DFT results

Crystal; Space group; Case; Functional; Remark; Result; experiment
Ag-Cu-Sn compound AgCuSn; Imm2; -; PBEsol; without LO-TO splitting; highest zone-center phonon frequency 173 cm-1; -
ordered Cd0.5Zn0.5S; P63mc; -; PET-MAD-S 1.6 (machine-learned potential); -; formation energy -0.89 eV/atom; -
ordered PbHf0.5Ti0.5Se3; P-1; -; r²SCAN50; -; volume 27.8 Å³/atom; -
VMoSe3Te; P3m1; on the lattice of TaMoSe3Te; HSE06+D3(BJ); -; theoretical band gap 0.00 eV; -
BaMg2AsBi; P3m1; -; LDA; doubtful: it includes the strain energy of another functional's geometry; formation energy -0.79 eV/atom; -
K3ClBr2; P-3m1; at 0.5 GPa; PBEsol; -; theoretical band gap 4.51 eV; -
BaMgPO4F; C2/c; -; PBEsol0; -; elastic Debye temperature 373.1 K; -
MgSc2SiO6; R-3; -; MACE-MPA-0 (machine-learned potential); without LO-TO splitting; highest zone-center phonon frequency 707 cm-1; -
Li8PoTe3; Pm-3m; -; r²SCAN+rVV10; -; volume 23.1 Å³/atom; -
inverse Heusler Fe2CoGa; -; -; SevenNet-l3i5 (machine-learned potential); -; lowest optical phonon at the zone centre (negative if imaginary) 147.2 cm⁻¹; -
Ta-Al-W compound TaAl2W3; P4/mmm; -; PET-OMat-S (machine-learned potential); -; bulk modulus 203 GPa; -
thallium tetrafluoroaluminate; P4/mmm; -; HSE06; -; lowest optical phonon at the zone centre (negative if imaginary) 19.53 cm⁻¹; -
Sr6SnO8; Fm-3m; -; rigid-ion Morse (force field); without LO-TO splitting; highest zone-center phonon frequency 614 cm-1; -
Ca-Cu compound CaCu3; R-3m; -; LDA; -; "density of states within about 0.2 eV of the Fermi level 0.400 states/eV per atom; mean Fermi velocity 7.220 10⁵ m/s"; -
Mg3GeSe4; I-42m; -; r²SCAN+rVV10; -; formation energy -1.02 eV/atom; -
ordered PbSnS1.5Se0.5; R-3m; -; LDA; doubtful: the k-points may have missed a band edge, or a crossing of bands; theoretical smallest direct gap 0.368 eV; -
Ni-In-Au-Sn compound Ni2InAuSn2; P-4m2; in the Cu2InAuSn2 lattice; SevenNet-l3i5 (machine-learned potential); -; lowest optical phonon at the zone centre (negative if imaginary) 40.18 cm⁻¹; -
NiAs-type scandium monotelluride; -; uniaxial strain ∥ [11-20]: +3%; PET-MAD-S 1.6 (machine-learned potential); -; lowest optical phonon at the zone centre (negative if imaginary) 116.1 cm⁻¹; -
Au-In-Pd compound Au4InPd7; P-43m; -; rSCAN; -; volume 19.4 Å³/atom; -
hafnium(IV) sulfide; I4/m; -; PBEsol; doubtful; lattice thermal conductivity across the c axis at 300 K 2.163 W/(m K); -
lithium lanthanum selenide (LiLaSe2); P-3m1; -; WC; -; formation energy -1.69 eV/atom; -
Hg2Zn4S3Se3; P3m1; -2% uniaxial strain along [0001]; PET-OMAD-S (machine-learned potential); -; lowest optical phonon at the zone centre (negative if imaginary) 19.66 cm⁻¹; -
In3NAsSb; P3m1; +1% uniaxial strain along [1-100], other dimensions held; PBEsol; doubtful; "electron-phonon coupling constant λ 0.397; electrons' mean free path at 300 K 5.914 nm"; -
magnesium telluride; P42/mnm; at 1 GPa; LDA; -; volume 32.9 Å³/atom; MgTe (P63mc) at ambient pressure: volume = 32.42 Å³/atom (diffraction)